{"formula": "B6P", "sg": "R-3m", "case": "at 6 GPa", "xc": "DFT (LDA)", "computed minimum direct band gap [eV]": 2.475}
{"formula": "MoTe2", "case": "nanosheet, +1.6% uniaxial strain in its plane, at right angles to a shortest lattice vector", "xc": "DFT-PBEsol", "lowest zone-centre optic mode frequency (negative when imaginary) [cm⁻¹]": 117.3}
{"formula": "ordered Al0.5Ga0.5As", "sg": "Pm", "xc": "hybrid DFT (HSE06)", "computed bandgap energy [eV]": 1.81}
{"formula": "stannite SnCdCu2Se4", "case": "at 4 GPa", "xc": "hybrid DFT (HSE06)", "computed bandgap energy [eV]": 0.44, "measured": "SnCdCu2Se4 (stannite, I-42m) at ambient pressure: band gap 0.9 eV (298 K)"}
{"formula": "Mn6InGaC2", "sg": "P4/mmm", "xc": "AM05", "remark": "doubtful: it includes the strain energy of another functional's geometry", "enthalpy of formation [eV/atom]": -0.09}
{"formula": "SnNbS3Se", "sg": "P3m1", "xc": "optB88-vdW", "electronic density of states near the Fermi level (within about 0.2 eV) [states/eV per atom]": 0.423}
{"formula": "MnRbSb", "sg": "P4/nmm", "xc": "PBE0", "computed bandgap energy [eV]": 2.37}
{"formula": "Co", "sg": "Fm-3m", "xc": "DFT (LDA)", "mean Fermi velocity ⟨v_F⟩ [10⁵ m/s]": 3.367, "shear modulus (VRH average) [GPa]": 127.6, "VRH Young's modulus [GPa]": 330.9, "single-crystal elastic constant C11 [GPa]": 370.1, "single-crystal elastic constant C12 [GPa]": 221.7, "largest single-site spin moment (m_max) [μB]": 1.483, "measured": "Young's modulus 199.7 GPa (β (fcc), 298 K), C11 225 GPa (298 K), C12 160 GPa (298 K); Co (cubic close-packed (fcc), nanocrystalline, Fm-3m): ordered moment 1.8 μB (film, 21.6 nm, for Co, 300 K, SQUID magnetometry); Co (ε, hexagonal, P63/mmc): shear modulus 76 GPa"}
{"formula": "Ga4InAlAs6", "sg": "Cm", "xc": "DFT-PBEsol", "volume per atom [Å³/atom]": 23.5}
{"formula": "ordered In0.5Al0.5N", "sg": "P3m1", "case": "at 6 GPa", "xc": "hybrid DFT (HSE06)", "computed minimum direct band gap [eV]": 2.093, "measured": "In0.5Al0.5N (alloy, wurtzite, P63mc): optical gap 2.56 eV (film, sputtered on sapphire, degenerate n-type 10^20-10^21 cm-3, Burstein-Moss shifted)"}
{"formula": "CdMgSe2", "sg": "P3m1", "xc": "DFT-PBEsol", "volume per atom [Å³/atom]": 27.2}
{"formula": "beta-NaS", "xc": "PBE+D3", "volume per atom [Å³/atom]": 22.0, "measured": "NaS (R-3m): volume 26.23 Å³/atom (diffraction)"}
{"formula": "ScSnSe2I", "sg": "I-4m2", "case": "+3% uniaxial strain along [001], other dimensions held", "xc": "DFT (LDA)", "strain energy E_s [meV atom⁻¹]": 6.941, "σ (uniaxial, tension positive) [GPa]": 2.294}
{"formula": "GeTiO3", "sg": "Pm-3m", "xc": "DFT-PBEsol", "lowest zone-centre optic mode frequency (negative when imaginary) [cm⁻¹]": -241.5, "mean clamped-ion dielectric constant": 9.699, "orientationally averaged refractive index in the long-wavelength limit": 3.114, "birefringence (n_e − n_o)": 0.000}
{"formula": "ScYO3", "sg": "Pm-3m", "xc": "GW (G₀W₀@LDA)", "computed minimum direct band gap [eV]": 3.993}
{"formula": "Zn4As2Se", "sg": "P-6m2", "xc": "revTPSS", "remark": "doubtful: it includes the strain energy of another functional's geometry", "enthalpy of formation [eV/atom]": -0.09}
{"formula": "Sn2In2Cu", "sg": "C2/c", "case": "-4.5% uniaxial strain along [010]", "xc": "DFT-PBEsol", "remark": "doubtful", "σ (uniaxial, tension positive) [GPa]": -1.392}
{"formula": "Ga2B4N5P", "sg": "P3m1", "case": "on the lattice of Al2B4N5P", "xc": "r²SCAN+rVV10", "computed bandgap energy [eV]": 0.00}
{"formula": "ZnAu", "sg": "P6_3/mmc", "xc": "DFT-PBE", "mass density [g cm⁻³]": 11.36, "mean distance to the closest neighbouring atom [Å]": 2.696, "unit cell dimension a [Å]": 4.027, "unit cell dimension c [Å]": 5.463, "mean distance between the zinc site and the 6 closest atoms [Å]": 2.696}
{"formula": "Y2HfTiO7", "sg": "Cm", "case": "+1% biaxial strain in the (100) plane, other dimensions held", "xc": "DFT-PBE", "directionally averaged hole effective mass (harmonic mean) [m0]": 1.535}
{"formula": "TaO2", "sg": "I4_1/amd", "xc": "DFT-PBE", "computed bandgap energy [eV]": 0.00, "measured": "TaO2 (P42/mnm): band gap 0.3 eV (film, spectroscopic ellipsometry)"}
{"formula": "Re2O4Cl5", "sg": "P1", "case": "-0.75% biaxial strain in the (001) plane", "xc": "DFT-PBEsol", "largest single-site spin moment (m_max) [μB]": 0.718}
{"formula": "Zr2Cu", "sg": "I4/mmm", "xc": "WC", "electronic density of states near the Fermi level (within about 0.2 eV) [states/eV per atom]": 0.603}
{"formula": "AgCu4Cl5", "sg": "Immm", "xc": "DFT-PBE", "enthalpy of formation [eV/atom]": -0.27}